Simulation summary

Task: estimate the PBE+D3(BJ) result for ordered In0.5Ga0.5Se (P63mc).
Answer: electron effective mass 0.08 electron masses

Q: What does vdW-DF-cx give for PdAs2 (I4/mmm) (+1.2% biaxial strain in the (001) plane)?
A: The lowest optical phonon at the zone centre (negative if imaginary) is 39.61 cm⁻¹.

Q: What does GFN1-xTB (tight binding) give for Ge9Sn (R3m)?
A: The bulk modulus is 67 GPa.

Q: What does PET-OMAD-S+D3(BJ) (machine-learned potential) give for AlBN2 (P-4m2) (-1% biaxial strain parallel to (100))?
A: The energy relative to the unstrained cell is 3.200 meV/atom and the mean in-plane stress, positive in tension is -6.677 GPa.

Task: estimate the PBE result for Pt2AgCu5 (Cmmm) (+0.75% biaxial strain in the (010) plane).
Answer: volume 13.7 Å³ per atom

Task: estimate the PBE result for RuNiAl2 (P4/mmm).
Answer: density of states within about 0.2 eV of the Fermi level 0.350 states/eV per atom and mean Fermi velocity 5.316 10⁵ m/s

Task: estimate the PBE result for ordered Ge0.25Si0.75O2 (R3m).
Answer: computed band gap 4.76 eV

Task: estimate the PBEsol result for MnFeCr4S8 (F-43m) ([110] axis strained uniaxially by -3%) (remark: not the ground state; doubtful: the average over energy may be far from the value at the Fermi level itself, and can even change the other way).
Answer: density of states within about 0.4 eV of the Fermi level 0.536 states/eV per atom and spin polarisation near the Fermi level -21.71 %

Task: estimate the PBEsol result for ordered Al0.5Ga0.5As (Pmc21).
Answer: energy relative to the Pm order 0.872 meV/atom

Q: What does PET-OMat-S (machine-learned potential) give for orthorhombic perovskite BaPbO3 (+2.4% biaxial strain parallel to (001))?
A: The volume is 17.0 Å³ per atom.
When unstrained BaPbO3 (Imma) is measured, the volume is 15.44 Å³/atom (diffraction).

Task: estimate the GFN1-xTB (tight binding) result for dhcp Pd.
Answer: volume 15.8 Å³ per atom
Experiment gives Pd (Fm-3m) a volume of 14.75 Å³/atom (diffraction).

Q: What does EAM (force field) give for Pd3Pt (Pm-3m) (on the lattice of Fe3Pt)?
A: The shear modulus (Hill average) is 95.81 GPa, the Young's modulus (Hill average) is 271.2 GPa, the elastic constant C11 is 587.2 GPa, the elastic constant C12 is 504.6 GPa, the elastic constant C44 is 166.5 GPa and the Poisson's ratio (Hill average) is 0.415.

Task: estimate the GW (G₀W₀@PBE) result for ordered Ge0.75Si0.25O2 (Immm) ([100] axis strained uniaxially by -3.6%).
Answer: computed band gap 4.57 eV

Q: What does SevenNet-l3i5 (machine-learned potential) give for hcp Li (P63/mmc)?
A: The volume is 20.1 Å³ per atom.
As measured, it has a volume of 21.34 Å³/atom (78 K, diffraction).

Q: What does EAM (force field) give for AgMo3 (P4/mmm) (remark: doubtful: it relaxed to a cell whose proportions differ from the given one's by over 8%)?
A: The bulk modulus is 210 GPa.

Q: What does revPBE+D3(BJ) give for ordered Mg0.5Zn0.5O (R-3m) (-1% biaxial strain parallel to (0001))?
A: The volume is 9.4 Å³ per atom.

Task: estimate the GFN1-xTB (tight binding) result for GeSi2N4 (P21/m) (10 GPa).
Answer: electron effective mass 1.08 electron masses

Task: estimate the PBEsol result for Ba2ZrTiO6 (Pmm2) (-2.25% equibiaxial strain in (001), other strain components zero) (remark: doubtful: it includes the strain energy of another functional's geometry).
Answer: energy relative to the unstrained cell -6.778 meV/atom

Q: What does PET-MAD-S 1.6 (machine-learned potential) give for Ga3Al3N4As2 (Pmm2) ([010] axis strained uniaxially by +2%)?
A: The volume is 14.2 Å³ per atom.

Q: What does MACE-MPA-0 (machine-learned potential) give for ordered Hf0.4Zr0.6C (R-3m) (remark: without LO-TO splitting)?
A: The highest zone-center phonon is 663 cm⁻¹.

Task: estimate the PBE result for zinc-blende CdTe (F-43m) (-0.8% uniaxial strain along [001]).
Answer: energy relative to the unstrained cell 0.180 meV/atom and uniaxial stress, positive in tension -0.185 GPa

Task: estimate the PET-MAD-S 1.6 (machine-learned potential) result for Ru2NiAl3 (Pmmm) (+2.25% uniaxial strain along [100]).
Answer: energy relative to the unstrained cell 4.468 meV/atom and uniaxial stress, positive in tension 4.942 GPa

Q: What does PBE+D2 give for chalcopyrite ZnSiAs2 (I-42d)?
A: The electron effective mass is 0.06 electron masses.

Task: estimate the LDA result for SnZnO2 (P4mm) (1.5 GPa).
Answer: volume 15.0 Å³ per atom